DFT results

tetragonal K2SbNbO6 (P4/mmm), under 5 GPa pressure / DFT-PBEsol / mean atomic volume 12.3 Å³/atom
L10 MnNi, under 6 GPa pressure / DFT (r2SCAN) (remark: doubtful: the run may have ended in a false, metastable or unconverged electronic or spin state) / mean atomic volume 11.6 Å³/atom [experiment: MnNi (P4/mmm) at ambient pressure: volume = 11.89 Å³/atom (diffraction)]
ZrTi3Si2Ge2 (Pm), at 12 GPa / DFT-PBE / mean atomic volume 15.1 Å³/atom
Y2ScAlN4 (R-3m), +0.5% biaxial strain in the (10-10) plane / DFT-PBE / mean atomic volume 12.4 Å³/atom